First-principles data

rev-vdW-DF2 predicts that KOs2O6 [Fd-3m] has a cell parameter a of 10.140 angstrom. When KOs2O6 (Fd-3m) is measured, a = 10.099 Å (β-pyrochlore).

r²SCAN0 predicts that alpha-CsCl [Pm-3m] (on the r2SCAN+rVV10 structure) has a calculated lowest direct bandgap of 7.69 eV. As measured, CsCl (Pm-3m) has a band gap of 8.3 eV.

DFT (PBEsol) predicts that Na2ZnSn2S6 [Fdd2] has a cell parameter a of 12.979 angstrom, a unit cell dimension b of 23.408 angstrom and a unit-cell edge length c of 7.263 angstrom. In the lab, Na2ZnSn2S6 (Fdd2) shows a = 12.951, b = 23.58, c = 7.285 Å (293 K, diffraction, on the paper's own axes).

HSEsol gives fluorite-type SrCl2 [Fm-3m] a mean atomic volume of 27.5 Å3/atom. Measurements on it find a volume of 28.30 Å³/atom (diffraction).

r²SCAN0 predicts that layered LiVO2 has a spin moment of vanadium of 1.52 μB.

HSE06 hybrid DFT gives ThCr2Si2-type BaPd2As2 [I4/mmm] a mean atomic volume of 20.9 Å3/atom.

revPBE gives hexagonal CrH a heat of formation of 0.06 eV/atom. Experimentally, it has a formation enthalpy of -6 kJ/mol (298 to 423 K).

r2SCAN meta-GGA gives C15 ZrCo2 [Fd-3m] a cell parameter a of 6.946 angstrom. When it is measured, a = 6.953 Å (C15).

B3LYP gives Ga4SnS7 [Pc] a calculated VBM–CBM gap of 3.36 eV. In experiments on it, the band gap is 3.1 eV.

DFT-LDA gives BeI2 [I4_1/acd] a mean atomic volume of 30.6 Å3/atom. In the lab, it shows a volume of 33.01 Å³/atom (diffraction).

PBE+U gives Zn2Mo3O8 [P63mc] a mean atomic volume of 11.4 Å3/atom. When Zn2Mo3O8 (P63mc) is measured, the volume is 10.94 Å³/atom (diffraction).

optB86b-vdW predicts that IrO2 [P4_2/mnm] has a mean atomic volume of 10.7 Å3/atom. In the lab, it shows a volume of 10.68 Å³/atom (diffraction).

DFT (PBE) predicts that γ-TiAl [P4/mmm] has a mean atomic volume of 16.2 Å3/atom.

HSE06 hybrid DFT predicts that NaAsS2 [P2_1/c] (on the r2SCAN structure) has a calculated lowest direct bandgap of 2.02 eV. In the lab, it shows a band gap of 2.23 eV.

r²SCAN+rVV10 gives rocksalt PbSe a mean atomic volume of 28.9 Å3/atom. Experiment gives PbSe (Fm-3m) a volume of 28.45 Å³/atom (120 K, diffraction).

r2SCAN meta-GGA gives orthorhombic K3SbS4 a heat of formation of -1.07 eV/atom.